Calculated properties

In experiments on AuIn2 (Fm-3m), the volume is 22.91 Å³/atom (diffraction). fluorite-type AuIn2 was studied in PBEsol, where its volume equals 23.3 Å³ per atom.
tetragonal ordered Cs1.5Rb0.5Te in P-4m2 was studied in LDA, where its volume equals 52.2 Å³ per atom.
CdHOBr in P63mc (+4.5% biaxial strain in the (0001) plane) was studied in vdW-DF2, where its volume equals 18.8 Å³ per atom.
Within MACE-MPA-0 (machine-learned potential), orthorhombic Ba2Au3Ga in Pmm2 is found to have a volume of 29.4 Å³ per atom.
Within MACE-MPA-0 (machine-learned potential), cubic MnAl in Pm-3m (under biaxial strain of -0.8% in the (110) plane) is found to have a volume of 12.9 Å³ per atom.
Within PBEsol, tetragonal HgCaC4N4S4 in I-4 (remark: doubtful: two programs disagree under PBEsol) is found to have a volume of 20.5 Å³ per atom.
Within HSE06, Sc3Pt2Al in Immm (-2% biaxial strain in the (001) plane) is found to have a volume of 18.5 Å³ per atom.
hexagonal CdTi5 in P-6m2 (at p = 10 GPa) was studied in MACE-MPA-0 (machine-learned potential), where its volume equals 16.7 Å³ per atom.
Within r²SCAN+SOC, rhombohedral CdHfN2 in R-3m (under biaxial strain of +1.6% in the (0001) plane) is found to have a volume of 12.9 Å³ per atom.
monoclinic CsHS in P21/m (under biaxial strain of -1% in the (010) plane) was studied in r2SCAN, where its volume equals 30.8 Å³ per atom.
orthorhombic Al2BiSbO8 in Immm was studied in LDA, where its volume equals 10.5 Å³ per atom.
Within Stillinger-Weber (force field), rhombohedral ordered Hg0.2Cd0.8Se0.4Te0.6 in R3m is found to have a volume of 31.3 Å³ per atom.
Within HISS, tetragonal RuAu in P4/nmm is found to have a volume of 15.3 Å³ per atom.
Measurements on Cu2CoSnS4 (I-42m) find a volume of 19.63 Å³/atom (diffraction). Within PBEsol, Cu2CoSnS4 in I-42m (remark: not the ground state) is found to have a volume of 18.6 Å³ per atom.
Within r2SCAN, KRbF4 in Cmmm is found to have a volume of 17.6 Å³ per atom.
Within r2SCAN, cubic ordered Mg0.75Hg0.25S in P-43m (at p = 3 GPa) is found to have a volume of 22.3 Å³ per atom.
Within r2SCAN, trigonal HfNb2Si2C5 in P3m1 is found to have a volume of 13.0 Å³ per atom.
Within PBEsol, Ta4NbV2 in Cmmm is found to have a volume of 16.5 Å³ per atom.
Experiment gives BaZnO2 (P3121) a volume of 17.00 Å³/atom (diffraction). Within rigid-ion Morse (force field), BaZnO2 in P3121 is found to have a volume of 17.1 Å³ per atom.
Within PBEsol, Fr2PIBr4 in I4mm is found to have a volume of 40.2 Å³ per atom.
BeAg2GeTe4 in I-42m was studied in r2SCAN, where its volume equals 28.9 Å³ per atom.
Within PBEsol, rhombohedral MgCu2Se2 in R-3m is found to have a volume of 17.7 Å³ per atom.
monoclinic Ga3TeSe2 in Cm (under biaxial strain of -1% in the (001) plane) was studied in PET-OMAD-S+D3(BJ) (machine-learned potential), where its volume equals 24.2 Å³ per atom.
Within HSE06, trigonal InAl2AsSb2 in P3m1 is found to have a volume of 29.0 Å³ per atom.